{"formula": "CuAu3Ga3AlTe8", "sg": "P-4", "xc": "r2SCAN+rVV10", "net spin moment [μ_B/atom]": 0.0}
{"formula": "Tl6Ti2O7", "sg": "C2/m", "xc": "r2SCAN+rVV10", "net spin moment [μ_B/atom]": 0.0}
{"formula": "Ga2GeTe", "sg": "I-42d", "xc": "r2SCAN+rVV10", "net spin moment [μ_B/atom]": 0.0}
{"formula": "Ga8Fe17V7", "sg": "I4mm", "xc": "DFT-r2SCAN", "net spin moment [μ_B/atom]": 0.1}
{"formula": "BeNi4Si", "sg": "P4mm", "xc": "DFT-r2SCAN", "remark": "the magnetic order is undecided", "net spin moment [μ_B/atom]": 0.1}
{"formula": "Ti2N2BrF", "sg": "P4/nmm", "xc": "r2SCAN+rVV10", "net spin moment [μ_B/atom]": 0.0}
{"formula": "BaSeO3", "sg": "R3c", "xc": "DFT-r2SCAN", "net spin moment [μ_B/atom]": 0.0}
{"formula": "Sc2Cu3Al5", "sg": "Cmc21", "xc": "DFT-PBEsol", "net spin moment [μ_B/atom]": 0.0}
{"formula": "Mo2TaHfC4", "sg": "R-3m", "xc": "DFT-r2SCAN", "net spin moment [μ_B/atom]": 0.0}
{"formula": "TiGeO4", "sg": "I41md", "xc": "DFT-HSE06", "net spin moment [μ_B/atom]": 0.0}
{"formula": "Ba2ThTe4", "sg": "Pbam", "xc": "r2SCAN+rVV10", "net spin moment [μ_B/atom]": 0.0}
{"formula": "FeBaN3", "sg": "Cmcm", "xc": "DFT-r2SCAN", "net spin moment [μ_B/atom]": 0.0}
{"formula": "TiYO3", "sg": "Pnma", "xc": "r2SCAN+U", "net spin moment [μ_B/atom]": 0.0, "measured": "TiYO3 (orthorhombic GdFeO3-type perovskite, Pnma): saturation moment per atom 0.168 μB (single crystal, 5 K, SQUID magnetometry)"}
{"formula": "MoWO6", "sg": "P21/c", "xc": "DFT-r2SCAN", "net spin moment [μ_B/atom]": 0.0}
{"formula": "Ni6CoFe", "sg": "Fm-3m", "xc": "DFT-r2SCAN", "net spin moment [μ_B/atom]": 1.2}
{"formula": "Mg3P2", "sg": "P-3m1", "xc": "r2SCANh", "net spin moment [μ_B/atom]": 0.0}